Simulation summary

Compound, Symmetry, System, Method, Remark, Magnetic moment [μB per atom], lab value
Mn4SeTe3, P4mm, +1% biaxial strain in the (001) plane, DFT (LDA), -, 0.0, -
Eu2YCo13C2, P6/mmm, -, PBE+U, -, 0.0, -
Co2PdNi, P21/m, -, WC, -, 1.1, -
MnFeSe2, P-4m2, -, DFT-r2SCAN, -, 1.0, -
FeNiB2, Amm2, +0.75% uniaxial strain along [100], DFT-PBE, -, 0.3, -
MnCoP, P-62m, -, DFT-PBEsol, -, 1.0, "MnCoP (Pnma): saturation moment per atom = 1.01 μB (powder, magnetization)"
Bi2RuVO6, P4/mmm, at p = 8 GPa, DFT-r2SCAN, doubtful, 0.1, -
MoV3Se8, C2/m, -, rev-vdW-DF2, -, 0.4, -
Ru3Co2Ni, Cmmm, -, DFT-PBEsol, -, 0.3, -
Fe, Im-3m, initial structure: Fmmm, DFT (LDA), -, 2.0, saturation moment per atom = 2.2 μB (bcc)
YMn2Al2, Imma, -, DFT-PBE, -, 0.0, -
Ca3CrGaO6, R-3c, -, PBE+U, -, 0.0, -
BaSrFeBiSe6, F-43m, -, DFT-PBEsol, -, 0.3, -
VW2NbS8, Pmm2, +1.6% biaxial (010) strain at constant perpendicular cell length, PBE+D3(BJ), -, 0.1, -
K2Ni2Sn2O7, P-31m, -, DFT-r2SCAN, -, 0.3, -
Sr2RuNbO6, P4/mmm, -, DFT-PBE, -, 0.1, -
Co5Pd3, Pm, -, DFT-PBEsol, -, 1.2, -
HfMoTi2O8, Pmmm, -, DFT-PBEsol, -, 0.2, -
L10 NiFe, P4/mmm, -, revPBE, -, 1.7, "Fe0.5Ni0.5 (alloy, Fm-3m): saturation moment per atom = 1.56 μB (single crystal, 300 K, disordered, volume magnetization)"
W2Mn3Si, P63/mmc, -2.4% uniaxial strain along [0001], SCAN, -, 0.8, -
O'3-NaNiO2, -, -, DFT (LDA), -, 0.2, -
RhCu, Pmma, uniaxially strained by +2.4% along [010], revTPSS, -, 0.4, -
DyNiSb, F-43m, -, DFT (LDA), -, 1.7, -
BiNiPbO5, C2/m, -, PBE+U, -, 0.2, -
GdPt3Ge, P4/nmm, -, PBE+U, -, 1.4, -
AgCrSe2, R3m, alternating spin-up and spin-down (10-11) planes, HSE03, -, 0.0, "AgCrSe2 (hexagonal delafossite-type, polar R3m): saturation moment per atom = 0.7 μB (single crystal, in a saturating field, pulsed-field magnetization)"
AgMnTaO4, P4322, -, PBE+U, -, 0.0, -
LiFeP2O7, P21, spins ferromagnetic, DFT-r2SCAN, -, 0.5, -
FeMoPBi, Pm, cell parameters taken from FeMoPSb, revPBE, -, 0.1, -
LiRu3Si2, P6/mmm, -, PW91, -, 0.2, -
B2 NiMn, Pm-3m, at 1.5 GPa, DFT-r2SCAN, -, 2.4, -
Heusler MnNi2Ge, Fm-3m, -, DFT-PBEsol, -, 1.0, -